PBEsol gives chalcopyrite ZnGeAs$_{2}$ (I$\bar{4}$2d) a cell length a of 5.661 angstrom, a cell parameter along the c axis of 11.20 angstrom, a crystal density of 5.327 g cm⁻³, a mean NN distance of 2.440 angstrom and an avg. distance from As to its 4 NNs of 2.442 angstrom. Measurements on it find a = 5.672, c = 11.153 Å (chalcopyrite, 298 K) and a density of 5.32 g/cm³ (chalcopyrite).
PBEsol gives a substitutional lead impurity at the vanadium site in 211 MAX phase AlV$_{2}$C (6.25% Pb-doped) a cell length a of 2.897 angstrom, a cell parameter along the c axis of 13.36 angstrom, an average distance from the impurity site to the 3 nearest atoms of 2.451 angstrom and a volume change per atom of 3.879 %.
PBEsol predicts that orthorhombic EuI$_{2}$ (Pbca) has a cell length a of 7.702 angstrom, a lattice parameter b of 14.77 angstrom and a cell parameter along the c axis of 8.076 angstrom. When it is measured, a = 7.83 Å (X-ray diffraction, on the paper's own axes).
r2SCAN gives a substitutional mercury impurity at the gallium site in RuIr$_{6}$Ga intermetallic (P4/mmm) (1 in every 4 substituted) a cell length a of 3.845 angstrom, a cell parameter along the c axis of 7.729 angstrom, an average distance from the impurity site to the 12 nearest atoms of 2.797 angstrom and a volume change per atom of 1.208 %.
HSE06 predicts that BaPbF$_{6}$ (barium lead fluoride) (R$\bar{3}$m) has a cell length a of 7.654 angstrom and a cell parameter along the c axis of 7.652 angstrom. Measurements on BaPbF6 (R-3m) find a = 7.45, c = 7.53 Å (diffraction).
PBEsol predicts that D019 Fe$_{3}$Ge (P6$_{3}$/mmc) has a cell length a of 5.056 angstrom and a cell parameter along the c axis of 4.139 angstrom. When it is measured, a = 5.169, c = 4.222 Å (diffraction).
r2SCAN gives a substitutional copper impurity at the zinc site in Nb$_{2}$MoZn intermetallic (P4/mmm) (25% Cu-doped) a cell length a of 3.275 angstrom, a cell parameter along the c axis of 6.060 angstrom, an average distance from the impurity site to the 14 nearest atoms of 2.946 angstrom and a volume change per atom of -0.843 %.
r2SCAN gives ScHf$_{2}$Ir$_{9}$ intermetallic (P4/mmm) a cell length a of 3.938 angstrom and a cell parameter along the c axis of 11.80 angstrom.
r2SCAN predicts that RbLiCd$_{3}$O$_{4}$ (rubidium lithium cadmium oxide) (Cm) has a cell length a of 11.99 angstrom, a lattice parameter b of 3.687 angstrom and a cell parameter along the c axis of 8.639 angstrom.
PBEsol predicts that MnPd$_{4}$Cu$_{4}$ intermetallic (I4/mmm) has a cell length a of 7.859 angstrom, a cell parameter along the c axis of 3.801 angstrom, a crystal density of 10.39 g cm⁻³, a mean NN distance of 2.559 angstrom and a shortest interatomic contact of 2.533 angstrom.
r2SCAN predicts that a substitutional lead impurity at the gallium site (site 2 of 4) in Ga$_{4}$In$_{2}$P$_{5}$As (P3m1) (1 in every 16 substituted) has a cell length a of 4.017 angstrom, a cell parameter along the c axis of 19.69 angstrom, an average distance from the impurity site to the 4 nearest atoms of 2.681 angstrom and a volume change per atom of 2.067 %.
r2SCAN predicts that In$_{3}$N$_{2}$P (P1) has a cell length a of 3.731 angstrom, a lattice parameter b of 6.136 angstrom and a cell parameter along the c axis of 9.936 angstrom.
r2SCAN predicts that Te substituting for Sb (next to 4 Ga) in Ga2AlSb3 (P31m) (1 in 18) has a cell length a of 7.540 angstrom, a cell parameter along the c axis of 7.137 angstrom, an average distance from the impurity site to the 4 nearest atoms of 2.768 angstrom and a volume change per atom of 0.843 %.
PBEsol gives HoRu2Si2 (I4/mmm) a cell length a of 4.140 angstrom, a cell parameter along the c axis of 9.484 angstrom, a crystal density of 8.646 g cm⁻³, a mean NN distance of 2.514 angstrom and a shortest interatomic contact of 2.356 angstrom. In the lab, it shows a = 4.148, c = 9.516 Å (diffraction).
r2SCAN gives Sn$_{2}$STe (Pmc2$_{1}$) a cell length a of 4.174 angstrom, a lattice parameter b of 4.876 angstrom and a cell parameter along the c axis of 11.79 angstrom.
HSE06 gives a substitutional zinc impurity at the silicon site in Mg$_{2}$SiO$_{4}$ (P$\bar{3}$m1) (1 in every 6 substituted) a cell length a of 5.944 angstrom, a cell parameter along the c axis of 4.864 angstrom, an average distance from the impurity site to the 4 nearest atoms of 1.903 angstrom and a volume change per atom of 1.766 %.
r2SCAN gives a substitutional boron impurity at the carbon site in Sc$_{3}$InC (scandium indium carbide) (R$\bar{3}$m) (1 in every 7 substituted) a cell length a of 6.452 angstrom, a cell parameter along the c axis of 7.900 angstrom, an average distance from the impurity site to the 6 nearest atoms of 2.317 angstrom and a volume change per atom of 1.277 %.
PBEsol predicts that Rb2HgGeSe4 (I-4) has a cell length a of 7.741 angstrom and a cell parameter along the c axis of 8.442 angstrom.
r2SCAN predicts that Rb$_{5}$Co$_{2}$O$_{4}$ (rubidium cobalt oxide) (P$\bar{1}$) has a cell length a of 6.984 angstrom, a lattice parameter b of 9.227 angstrom and a cell parameter along the c axis of 9.555 angstrom.
r2SCAN gives a substitutional cobalt impurity at the tantalum site in C15 Cr$_{2}$Ta (1 in every 8 substituted) a cell length a of 6.856 angstrom, an average distance from the impurity site to the 16 nearest atoms of 2.844 angstrom and a volume change per atom of -1.625 %.
r2SCAN predicts that Ga substituting for Al (site 3 of 3) in Sc6InAl5 (C2/m) (1 in 10) has a cell length a of 8.334 angstrom, a lattice parameter b of 14.43 angstrom, a cell parameter along the c axis of 4.812 angstrom, an average distance from the impurity site to the 8 nearest atoms of 2.895 angstrom and a volume change per atom of -0.172 %.
r2SCAN+D3(BJ) predicts that Te substituting for Se in beta-InSe (P63/mmc) (1 in 16) has a cell length a of 4.038 angstrom, a cell parameter along the c axis of 17.15 angstrom, an average distance from the impurity site to the 3 nearest atoms of 2.801 angstrom and a volume change per atom of 1.546 %.
r2SCAN gives BaAuPb$_{6}$ intermetallic (P4/mmm) a cell length a of 5.022 angstrom, a cell parameter along the c axis of 10.66 angstrom, a crystal density of 9.740 g cm⁻³, a mean NN distance of 3.185 angstrom and an avg. distance from Au to its 8 NNs of 3.051 angstrom.
r2SCAN gives Ba$_{3}$CaIr$_{2}$O$_{9}$ (barium calcium iridium oxide) (P$\bar{3}$m1) a cell length a of 5.826 angstrom and a cell parameter along the c axis of 7.164 angstrom. When it is measured, a = 5.83, c = 7.166 Å (polycrystal, powder X-ray diffraction).
r2SCAN gives a substitutional copper impurity at the silver site (14-fold site) in SrAg$_{6}$Sn$_{2}$ intermetallic (P4/mmm) (1 in every 24 substituted) a cell length a of 4.700 angstrom, a cell parameter along the c axis of 8.944 angstrom, an average distance from the impurity site to the 14 nearest atoms of 2.971 angstrom and a volume change per atom of -0.744 %.
HSE06 gives Sr2GeTe4 (Ama2) a cell length a of 11.21 angstrom, a lattice parameter b of 11.40 angstrom and a cell parameter along the c axis of 7.959 angstrom.
HSE06 gives a substitutional selenium impurity at the oxygen site (site 3 of 3) in thortveitite-type Lu$_{2}$Si$_{2}$O$_{7}$ (1 in every 28 substituted) a cell length a of 6.802 angstrom, a lattice parameter b of 9.083 angstrom, a cell parameter along the c axis of 4.732 angstrom, an avg. dopant–NN distance of 2.181 angstrom and a volume change per atom of 2.751 %.
PBEsol predicts that Mg substituting for Mn in Hf2Mn3Fe (R-3m) (1 in 12) has a cell length a of 4.856 angstrom, a cell parameter along the c axis of 12.14 angstrom, an average distance from the impurity site to the 6 nearest atoms of 2.541 angstrom and a volume change per atom of 1.986 %.
r2SCAN gives a substitutional indium impurity at the germanium site (site 2 of 2) in Ga$_{2}$Zn$_{3}$Ge$_{3}$N$_{8}$ (Cmm2) (1 in every 6 substituted) a cell length a of 6.364 angstrom, a lattice parameter b of 6.410 angstrom, a cell parameter along the c axis of 9.243 angstrom, an average distance from the impurity site to the 4 nearest atoms of 2.110 angstrom and a volume change per atom of 1.936 %.
HSE06 gives K$_{2}$W$_{2}$O$_{7}$ (potassium tungsten oxide) (P2$_{1}$/c) a cell length a of 3.887 angstrom, a lattice parameter b of 13.95 angstrom, a cell parameter along the c axis of 6.022 angstrom, a crystal density of 5.676 g cm⁻³, a mean NN distance of 1.972 angstrom and an angle β between the conventional lattice vectors a and c of 90.30 degrees. When it is measured, a = 3.883, b = 13.653, c = 5.96 Å (single crystal, on the paper's own axes).
r2SCAN+D3(BJ) predicts that a substitutional bromine impurity at the iodine site (next to 1 Ca and 2 Cd) in CaCdI$_{4}$ (calcium cadmium iodide) (C2/m) (1 in every 24 substituted) has a cell length a of 15.89 angstrom, a lattice parameter b of 4.348 angstrom, a cell parameter along the c axis of 7.535 angstrom, an average distance from the impurity site to the 3 nearest atoms of 2.885 angstrom and a volume change per atom of -0.581 %.
PBEsol gives a (010) thin film of Tl$_{2}$Se$_{5}$ (thallium selenide) (~12 Å thick) a cell length a of 4.888 angstrom, a lattice parameter b of 9.261 angstrom, a mean NN distance of 2.614 angstrom and a vertical distance between the top and bottom atoms of 12.18 angstrom.